DFT results

SevenNet-0 (machine-learned potential) run on Hf₂N (space group Pnnm) finished: volume = 15.4 Å³/atom
DFT (LDA) run on Al₂Pt₃Mo (space group P4/mmm), with the lattice vectors of MoRu₃Al₂ finished: density of states within about 0.2 eV of the Fermi level = 0.763 states/eV per atom, largest spin moment on one atom = 0.000 μB
DFT-HSE06 run on BiSrKBr₆ (space group P312) finished: formation energy = -1.62 eV/atom
mBEEF run on Ta2NbW3C4 (space group Pm) (remark: doubtful: it includes the strain energy of another functional's geometry) finished: formation energy = -0.26 eV/atom
DFT-r2SCAN run on ZnSrO₂ (space group R3̄m) finished: volume = 18.9 Å³/atom; vs expt.: ZnSrO2 (Pnma): volume 13.90 Å³/atom (diffraction)
OFR2 run on BeCdSe2 (space group Pna21) finished: mean electron effective mass = 0.18 m_e
MACE-MPA-0 (machine-learned potential) run on HfTi2NbN4 (space group P3m1) finished: formation energy = -1.58 eV/atom
DFT (LDA) run on CaMgO₂ (space group R3̄m), biaxial ε∥ = -2.4%, (0001) plane finished: volume = 10.6 Å³/atom
DFT-r2SCAN run on M'-TaLuO₄, +2.4% (100) biaxial strain, out-of-plane dimension fixed finished: lowest optical phonon at the zone centre (negative if imaginary) = 66.83 cm⁻¹, mean electronic relative permittivity = 4.345, long-wavelength refractive index (mean over directions) = 2.085; vs expt.: unstrained TaLuO4 (M'-type fergusonite, P2/a, P2/c): electronic permittivity 4.18 (ceramic, 300 K, infrared reflectivity fit)
DFT-HSE06 run on PbCdNa₂O₄ (space group I4̄2m) finished: calculated band gap = 2.25 eV
DFT-PBEsol run on AlZn₃Cu₄ (space group I4/mmm) finished: elastic constant C33 = 143.3 GPa, elastic constant C44 = 108.5 GPa, Poisson's ratio (Hill average) = 0.366, longitudinal speed of sound in a polycrystal = 4.892 km/s, transverse speed of sound in a polycrystal = 2.249 km/s, elastic Debye temperature = 325.9 K
DFT (LDA) run on MoWTi₂S₂Se₆ (space group Pmm2), +2% (010) biaxial strain, out-of-plane dimension fixed finished: calculated band gap = 0.00 eV